Compound & Space group & Case & Theory & Remark & Result & measured \\
\hline
Cu2BiAlOSe3 & P1 & - & hybrid DFT (HSE06) & - & atomic volume 20.9 A^3/atom & - \\
Ga$_3$BP$_3$Bi & Amm2, orthorhombic & - & DFT-PBEsol & - & G$_{VRH}$ 51.45 GPa; modulus of elasticity (Hill average) 127.3 GPa; ν (Hill average) 0.237; polycrystalline longitudinal sound velocity 5.264 km/s; transverse elastic wave velocity in the polycrystal 3.090 km/s & - \\
wurtzite InSb & P6$_3$mc, hexagonal & - & PET-OMAD-S (machine-learned potential) & - & atomic volume 34.6 A^3/atom & InSb (F-43m): volume = 33.98 Å³/atom (diffraction) \\
NbVB$_8$ & C2/m, monoclinic & - & DFT-PBEsol & doubtful: it relaxed to a cell whose proportions differ from the given one's by over 8% & bulk modulus B$_0$ 258 GPa & - \\
Mo$_4$GeC$_2$Sb & P$\bar{6}$m2, hexagonal & lattice parameters set to Nb$_4$GeC$_2$Sb values & DFT (r2SCAN) & - & calculated bandgap energy 0.00 eV & - \\
V$_2$Al$_3$ & C2/m, monoclinic & +2% [001] uniaxial strain & DFT (r2SCAN) & - & lattice parameter a 9.237 Å; cell length b 3.336 Å; lattice constant c 6.554 Å; mass per unit volume 4.198 g/cm^3; mean nearest-neighbour distance 2.595 Å; minimum first-shell coordination distance d$_{min}$ of V 2.491 Å & - \\
4H-SnS$_2$ & - & under biaxial strain of +1% in the (0001) plane & rev-vdW-DF2 & - & atomic volume 23.3 A^3/atom & - \\
Ga$_2$BP$_3$ & I$\bar{4}$m2, tetragonal & - & PET-OMAD-S (machine-learned potential) & - & G$_{VRH}$ 61.16 GPa; modulus of elasticity (Hill average) 152.9 GPa; elastic tensor component C$_{11}$ 190.0 GPa; elastic tensor component C$_{12}$ 40.77 GPa; elastic tensor component C$_{13}$ 69.88 GPa; elastic tensor component C$_{33}$ 176.8 GPa & - \\